VGa₂F₄ (space group No. 139)
functional: DFT-HSE06
net magnetic moment: 0.29 μB/atom

RuCo5 (space group P-62m)
functional: optB88-vdW
net magnetic moment: 0.90 μB/atom

Ba₂RuZnO₆ (space group No. 225)
functional: DFT-PBEsol
remark: not the ground state
net magnetic moment: 0.20 μB/atom

Mn₃Pb (space group No. 194)
functional: vdW-DF2
net magnetic moment: 1.13 μB/atom

K₄CuP₂S₈ (space group No. 2)
functional: DFT-HSE06
net magnetic moment: 0.07 μB/atom

Fe₃Ir₄Ga (space group No. 123)
functional: HISS
net magnetic moment: 1.70 μB/atom

MnCuGa (space group No. 194)
functional: MS-PBEl
net magnetic moment: 1.10 μB/atom

V₂PtS₂Se₄ (space group No. 156)
functional: rVV10+SOC
net magnetic moment: 0.24 μB/atom

Sc2MnNi2Sn (space group P-3m1)
functional: v2-sregTM
net magnetic moment: 0.68 μB/atom

Sc3CoNi2 (space group P4/mmm)
functional: TASK
net magnetic moment: 0.16 μB/atom

FeTe (space group No. 225)
functional: rVV10
remark: not the ground state
net magnetic moment: 1.45 μB/atom

MnCo₃ (space group No. 166)
functional: DFT-PBEsol
remark: doubtful
net magnetic moment: 0.67 μB/atom
measured: Co0.75Mn0.25 (alloy, Fm-3m): saturation moment per atom 0.5 μB (magnetisation)

FrRuCl₆ (space group No. 148)
functional: PBEsol+SOC
remark: not the ground state
net magnetic moment: 0.37 μB/atom

ZrVS₄ (space group No. 8)
functional: r2SCAN+D3(BJ)
net magnetic moment: 0.19 μB/atom

FeB (space group Cmcm), +2.25% shear strain between [100] and [001]
functional: DFT-HSE06
remark: doubtful: the cell isn't fully relaxed
net magnetic moment: 1.36 μB/atom
measured: unstrained FeB (Pnma): saturation moment per atom 0.56 μB (extrapolated to 0 K)

Mn₃Ge (space group No. 194)
functional: DFT (LDA)
net magnetic moment: 1.16 μB/atom
measured: Mn3Ge (D0_22, I4/mmm): saturation moment per atom 0.23 μB (298 K, composition Mn3.4Ge)